Simulation summary

Ti13In3 in #38
functional: r²SCAN
bulk modulus: 100 GPa

(001) Ba3SnO4 surface in #14
functional: r²SCAN
surface energy: 0.64 J/m2

Cu2BeSnSe4 in #82
functional: HSE06
computed band gap: 1.20 eV

ordered CdTe0.25S0.75 in #215
functional: HSE06
computed band gap: 1.64 eV

NiSc4O8 in #65
functional: r2SCAN+U+rVV10
density: 4.71 g/cm³
energy above competing phases: 360 meV/atom

(0001) K2NaAu4 surface in #166
functional: r2SCAN+rVV10
surface energy: 0.09 J/m2

(21-3) Ni13Pd2 surface in #2
functional: r²SCAN
adsorption energy of H by r2SCAN: -0.58 eV

Ba2Bi2O2Te3 in #12
functional: HSE06+D3
volume: 28.4 Å³/atom

B2 ScRh
functional: r2SCAN+rVV10
volume: 16.4 Å³/atom
expt.: volume = 16.45 Å³/atom (diffraction)

AgCuCdSnSe4 in #82
functional: HSE06
formation energy: -0.48 eV/atom

Ac2AsTe in #59
functional: r2SCAN+rVV10
magnetic moment: 0.00 μB/atom

Bi24TcSb7Se48 in #8
functional: r2SCAN+rVV10
remark: the magnetic order is undecided
largest atomic moment: 1.38 μB
magnetisation: 0.01 T
lead of parallel spins over the best other order: 0.0 meV per magnetic atom